DFT results

Ba5PdPb2 [Fmmm, orthorhombic]; r2SCAN meta-GGA; density 6.00 g/cm³; energy above competing phases 72 meV/atom; cohesive energy 3.12 eV/atom; states at Fermi level 0.58 per eV per atom
belloite (Cu(OH)Cl); r²SCAN+rVV10; density 3.85 g/cm³; energy above competing phases -8 meV/atom; cohesive energy 3.58 eV/atom; vs observed: Cu(OH)Cl (hexagonal): density = 3.78 g/cm³
Ra2BaPoO6 [Fm-3m, cubic]; HSE06 hybrid DFT; formation energy -1.97 eV/atom
Ti2MnCo [Fm-3m, cubic], treated as non-magnetic; r2SCAN meta-GGA; shear modulus 101 GPa; Young's modulus 259 GPa
Na4SiSe4 [P42/nmc, tetragonal]; r²SCAN+rVV10; formation energy -1.08 eV/atom
LaCoGe [P213, cubic]; DFT (PBE); volume 21.0 Å³/atom; vs observed: LaCoGe (P4/nmm): volume = 20.60 Å³/atom (diffraction)
BaLa2O4 [P63/mmc, hexagonal]; r2SCAN meta-GGA; net magnetic moment 0.00 μB/atom
GdNiAl4 [Cmcm, orthorhombic]; r2SCAN meta-GGA; volume 17.2 Å³/atom
SrGaO(BO3) [P-6]; r2SCAN meta-GGA; calculated least direct gap 4.44 eV
Ba7Cu3H17 [P63mc, hexagonal]; r2SCAN meta-GGA; density 4.34 g/cm³; energy above competing phases 0 meV/atom; cohesive energy 2.95 eV/atom
wurtzite ZnSe [P63mc, hexagonal]; the RPA on the volume (on PBEsol's orbitals); volume by the RPA 22.85 Å³ per atom; vs observed: volume = 22.39 Å³/atom (diffraction)
BiMnSe2Br [R3m, rhombohedral]; r²SCAN+rVV10; largest atomic moment 4.47 μB; magnetisation 0.00 T; lead of parallel spins over the best other order -2 meV per magnetic atom
Li4HgS3 [C2/m, monoclinic]; r2SCAN meta-GGA; volume 19.6 Å³/atom
Cs2NbSbO6 [C2/m, monoclinic]; r2SCAN meta-GGA; net magnetic moment 0.00 μB/atom
Ba6Fe3Ge5Po5 [R-3m, rhombohedral]; r2SCAN meta-GGA; formation energy -1.07 eV/atom
U3P3S [C2]; r2SCAN meta-GGA; net magnetic moment 1.00 μB/atom
PbFCl-type CaBrF; r²SCAN+rVV10; net magnetic moment 0.00 μB/atom
SrMnTc2O6 [Pmc21]; r²SCAN+U; density 6.21 g/cm³
Rh2ZrIn [Fm-3m, cubic]; DFT (PBE); formation energy -0.72 eV/atom
Rb4TiSe4 [P-421c], no spin; DFT (PBE); density 3.36 g/cm³; cohesive energy 3.32 eV/atom
HfMnH7 [R3m, rhombohedral]; DFT (PBE); net magnetic moment 0.00 μB/atom
Ca5Mg12Al12 [I-43m, cubic]; r2SCAN meta-GGA; volume 21.2 Å³/atom
GaTaO4 [I41md, tetragonal]; r²SCANh; calculated band gap 3.85 eV; vs observed: GaTaO4 (P2/c): band gap = 4.61 eV (powder, diffuse reflectance)
Na2La2Fe2Cl3 [P-3m1, trigonal]; r2SCAN meta-GGA; formation energy -1.31 eV/atom
Sr(ClO2)2 [Ccce, orthorhombic]; r2SCAN meta-GGA; volume 16.1 Å³/atom; vs observed: volume = 16.28 Å³/atom (293 K, diffraction)
ThMn12-type YFe12 [I4/mmm]; DFT (PBE); largest atomic moment 2.54 μB; magnetisation 1.80 T; size of the spin polarisation at Fermi level 16 %; lead of parallel spins over the best other order 75 meV per magnetic atom
(C4H8O4)Cl2 [P-1, triclinic]; r²SCAN+D4; density 1.65 g/cm³; energy above competing phases 105 meV/atom
MnVOF3 [Amm2]; r²SCAN+rVV10; density 4.19 g/cm³; cohesive energy 5.21 eV/atom
α-BiB3O6 [C2]; HSE06 hybrid DFT; calculated band gap 5.29 eV; vs observed: band gap = 4.55 eV (single crystal)
LaCoO3 [Pnma, orthorhombic]; r²SCAN+U; formation energy -2.54 eV/atom; vs observed: LaCoO3 (R-3c): formation enthalpy = -1232 kJ/mol (powder, 298.15 K, acid solution calorimetry)
MgCrB4 [P6/mmm], no spin; r2SCAN meta-GGA; bulk modulus 205 GPa
CsLiCoS2 [P21/c]; r2SCAN meta-GGA; density 3.80 g/cm³; energy above competing phases -51 meV/atom; cohesive energy 3.73 eV/atom